According to SevenNet-0 (machine-learned potential), orthorhombic ordered Mg0.75Cd0.25H2 [Cmmm] has a Hill shear modulus of 17.50 GPa, a VRH-averaged elastic modulus E of 46.26 GPa, a highest Gamma-point phonon wavenumber of the calculated cell of 1453 cm⁻¹, a ν_VRH of 0.322, a longitudinal wave speed cL in a polycrystal of 5.040 km s⁻¹ and a polycrystalline transverse sound velocity of 2.584 km s⁻¹. According to DFT-HSE06, hexagonal MgIn2TiN4(11-20) [P-6m2] (8.8 Å thick) has an electron affinity (EA) of 3.6 eV. According to DFT-PBEsol, Pb substituting for Al in Ga3AlN4 [Pm] (1 in 4) has a calculated largest Eg near the Fermi energy of 1.319 eV and a calculated energy of the lowest unoccupied state relative to the highest occupied state of 0.000 eV. Measurements on Ga3AlN4 (alloy, P63mc) find a band gap of 3.95 eV (film, 106 nm, 300 K, spectroscopic ellipsometry). According to DFT (LDA), the neutral Ga_As defect (next to 4 In) in trigonal ordered In0.5Ga0.5As [P3m1] (32-atom supercell, elemental reference states) (remark: doubtful: it includes the strain energy of another functional's geometry) has a formation enthalpy of 1.3 eV. According to DFT-PBEsol, a 2D form of Sn3PbSe4 has a formation energy per atom of -0.4 eV per atom. According to DFT-PBE, the neutral Vac_Pt defect (next to 8 Al, 5 Pt and 1 Ru) in tetragonal Ru2Pt2NiAl5 [P4mm] (calculated in a cell of 40 atoms) has an average nearest-neighbor outward relaxation at the defect site of -0.043 angstrom and a max. displacement of host atoms of 0.098 angstrom. At the DFT (LDA) level, orthorhombic ordered MnCoAl1.5In0.5 [Fmmm] (remark: doubtful) shows an average DOS within approximately ±0.4 eV of the Fermi level of 0.812 states/eV per atom, a spin polarisation near the Fermi level of -29.41 % and a maximum site-projected spin moment of 2.314 μ_B. According to PET-OMAD-S+D3(BJ) (machine-learned potential), CuAlI4 [C2/m] has a mean atomic volume of 28 Å3/atom.